With RPBE, we obtain for ordered W0.25Mo0.75O2 (Cmmm, #65) a formation energy of -1.8 eV per atom.
Calculations on Pb2TaSnO6 (Fm-3m) with DFT (PBEsol) yield a formation energy of -1.8 eV per atom.
With PET-MAD-S 1.6 (machine-learned potential), we obtain for NaAgClBr (R3m, #160) a formation energy of -1.3 eV per atom.
With DFT (PBE), we obtain for Al2CS (R3m, #160) a formation energy of -0.5 eV per atom.
With DFT-LDA, we obtain for IrAgCu4 (Pm, #6) (remark: doubtful: it includes the strain energy of another functional's geometry) a formation energy of 0.1 eV per atom.
With MACE-MPA-0 (machine-learned potential), we obtain for SiCO4 (P4/nbm, #125) a formation energy of -1.1 eV per atom.
With MACE-MPA-0 (machine-learned potential), we obtain for ordered Zr0.5Ti0.5O2 (P-3m1, #164) (remark: doubtful: it includes the strain energy of another functional's geometry) a formation energy of -3.1 eV per atom. When ZrTiO4 (Pbcn) is measured, the formation enthalpy is -2024.1 kJ/mol (298 K).
Calculations on Ag2Sb (R-3m, #166) with DFT (PBEsol) yield a formation energy of 0.1 eV per atom.
Calculations on Ge2ZrTiO6 (I4mm, #107) with SevenNet-l3i5 (machine-learned potential) yield a formation energy of -2.2 eV per atom.
With PET-MAD-S 1.6+D3(BJ) (machine-learned potential), we obtain for Be2Zn3S4Se (R3m) a formation energy of -1.0 eV per atom.
With vdW-DF-cx, we obtain for potassium tantalate (Cmcm, #63) (remark: doubtful: it includes the strain energy of another functional's geometry) a formation energy of -2.5 eV per atom. Experimentally, KTaO3 (perovskite, Pm-3m) has a formation enthalpy of -1408 kJ/mol (powder, calorimetry).
With MACE-MPA-0 (machine-learned potential), we obtain for LuInO3 (I4/mcm, #140) a formation energy of -2.3 eV per atom.